First-principles data

When Mn4Pd3Cu [P4/mmm, no. 123] is calculated with DFT-PBEsol (remark: not the ground state), the volume is 14.0 Å³/atom. We ran DFT-r2SCAN on GaAl3P2Sb2 [P-4m2, no. 115] (+2% strain applied along the [001] axis) (remark: doubtful) and found that its static dielectric constant is 11.7. When CdIn2SiO6 [R-3, no. 148] is calculated with SevenNet-l3i5 (machine-learned potential), the lowest optical phonon at the zone centre (negative if imaginary) is 93.30 cm⁻¹. When CaCu2Zn2 [I4/mmm, no. 139] is calculated with DFT-r2SCAN, the lattice constant a is 4.104 Å, the lattice constant c is 10.26 Å, the density is 5.724 g/cm³ and the mean distance to the nearest neighbour is 2.566 Å. When SrCaN12 [F222] is calculated with SevenNet-l3i5 (machine-learned potential), the shear modulus (Hill average) is 19.14 GPa, the Young's modulus (Hill average) is 50.41 GPa, the highest zone-centre vibration of the computed cell is 2212 cm⁻¹, the energy of mixing from SrN6 and CaN6 in the Fddd structure is 1.050 meV/atom, the Poisson's ratio (Hill average) is 0.317 and the longitudinal speed of sound in a polycrystal is 5.452 km/s. When Ni2TaAl3 [Cmmm, no. 65] is calculated with DFT-HSE06 (remark: without LO-TO splitting), the highest zone-center phonon is 405 cm-1. We ran DFT (LDA) on NbPd2Cu [P4/mmm, no. 123] (remark: doubtful: a missing or small moment may come from starting with too little spin, or none) and found that its magnetic moment is 0.00 μB/atom. We ran HSE06+D3(BJ) on MgVPO2F8 [Cm, no. 8] and found that its lowest optical phonon at the zone centre (negative if imaginary) is 47.42 cm⁻¹. When Nb5Mo3 [Cmmm, no. 65] is calculated with SevenNet-0 (machine-learned potential), the formation energy is -0.14 eV/atom. We ran PBEsol+SOC on Nb2CoNi3Si4 [C222, no. 21] and found that its magnetic moment is 0.08 μB/atom. We ran DFT-HSE06 on B4CO4 [I-4, no. 82] (external pressure of 10 GPa) and found that its calculated band gap is 7.06 eV. We ran DFT-PBEsol on WMoPt2 [Pmm2, no. 25] and found that its resistivity at 300 K is 20.1 μΩ cm. When ZrTiAg2Cu2In2 [P-4m2, no. 115] is calculated with DFT-PBEsol, the formation energy is -0.13 eV/atom. We ran SOGGA on ScSbS [P4/nmm] and found that its formation energy is -1.27 eV/atom. When MnGa [Pm-3m] is calculated with DFT-PBEsol, the density of states within about 0.2 eV of the Fermi level is 0.846 states/eV per atom, the mean Fermi velocity is 3.032 10⁵ m/s, the spin polarisation near the Fermi level is -70.48 % and the largest spin moment on one atom is 1.819 μB. We ran DFT-PBEsol on Hf2CSn [R3m] and found that its formation energy is -0.83 eV/atom. When MnCuPt8 [P4/m, no. 83] is calculated with mBEEF (remark: not the ground state; doubtful: it includes the strain energy of another functional's geometry), the energy of mixing from CuPt4 and MnPt4 in the I4/m structure is -6.176 meV/atom. When Co5PtNi2 [I4/mmm] is calculated with EAM (force field), the shear modulus (Hill average) is 62.47 GPa, the Young's modulus (Hill average) is 168.6 GPa, the highest zone-centre vibration of the computed cell is 307.2 cm⁻¹, the energy of mixing from Co3Ni and Pt3Ni in the Pm-3m structure is -45.51 meV/atom, the Poisson's ratio (Hill average) is 0.349 and the longitudinal speed of sound in a polycrystal is 4.928 km/s. We ran DFT-PBEsol on NbN (niobium nitride) [Pm-3m, no. 221] and found that its volume is 12.5 Å³/atom. In experiments on NbN (Fm-3m), the volume is 10.57 Å³/atom (diffraction). We ran DFT-HSE06 on La3Zn3Si2Ge [R32] and found that its calculated band gap is 0.00 eV. When PdSn2 [Pnnm, no. 58] is calculated with WC, the density of states within about 0.2 eV of the Fermi level is 0.435 states/eV per atom. When SrZn2Ga3 [P6/mmm, no. 191] is calculated with DFT-PBEsol, the lowest optical phonon at the zone centre (negative if imaginary) is 63.60 cm⁻¹, the resistivity from phonons at 300 K (in the basal plane) is 14.36 μΩ cm, the resistivity from phonons at 300 K (along c) is 11.90 μΩ cm, the electron-phonon coupling constant λ is 0.664 and the electrons' mean free path at 300 K is 8.015 nm. When KBiTi2O6 [P4mm] is calculated with DFT-r2SCAN (remark: without LO-TO splitting), the highest zone-center phonon is 771 cm-1. When SrMgZn2F8 [Cmmm, no. 65] is calculated with DFT-PBEsol, the volume is 13.1 Å³/atom. We ran DFT-PBEsol on BaSr3Mg2P4 [Cm] and found that its formation energy is -1.04 eV/atom. When Au3BiTe4 [C2/m, no. 12] is calculated with HISS, the calculated band gap is 0.00 eV. When TiTaMo2Ge2 [P4mm, no. 99] is calculated with DFT-PBEsol (remark: doubtful: the cell is unstable against strain in DFT), the elastic constant C11 is 203.6 GPa, the elastic constant C12 is 269.2 GPa, the elastic constant C13 is 117.1 GPa, the elastic constant C33 is 385.5 GPa and the elastic constant C44 is 63.38 GPa. When YHfIn2 [P4/mmm, no. 123] is calculated with DFT-PBEsol, the density of states within about 0.2 eV of the Fermi level is 0.807 states/eV per atom, the mean Fermi velocity is 3.574 10⁵ m/s, the Drude plasma energy (mean over directions) is 4.107 eV, the Drude plasma energy (in the basal plane) is 3.673 eV, the Drude plasma energy (along c) is 4.859 eV and the resistivity times mean free path, ρλ (mean over directions) is 14.55 10⁻¹⁶ Ω m². When Cd3AsBr2Cl [Pm] (on the lattice of Cd3SbBr2Cl) is calculated with sX-LDA, the calculated smallest direct gap is 1.283 eV. We ran PBEsol+SOC on CeAg2Cd [Fm-3m] (on the lattice of CeAg2In) and found that its magnetic moment is 0.16 μB/atom. When MoRu2Cu [P4/mmm, no. 123] is calculated with DFT-HSE06, the density of states within about 0.2 eV of the Fermi level is 0.341 states/eV per atom and the mean Fermi velocity is 5.582 10⁵ m/s. We ran r2SCAN+rVV10 on TiMnNiAl [F-43m] and found that its density of states within about 0.2 eV of the Fermi level is 0.121 states/eV per atom.